Calculated properties

Q: What does PBEsol give for ScZrAg4 [P4/mmm]?
A: The mean density of states in a window of roughly ±0.4 eV centred on E_F is 0.481 states/eV per atom and the largest normal-mode wavenumber at the simulation cell's Brillouin-zone center is 234.2 cm⁻¹.

Task: estimate the r2SCAN result for ZnTe [P63/mmc].
Answer: cell volume per atom 23.7 Å³ per atom
Measurements on ZnTe (F-43m) find a volume of 28.22 Å³/atom (diffraction).

Task: estimate the r2SCAN+rVV10 result for Ru2RhAl3 [Cmmm].
Answer: mean density of states in a window of roughly ±0.2 eV centred on E_F 0.607 states/eV per atom

Task: estimate the PBEsol result for RbRhSe2 [R3m].
Answer: E_form -0.71 eV per atom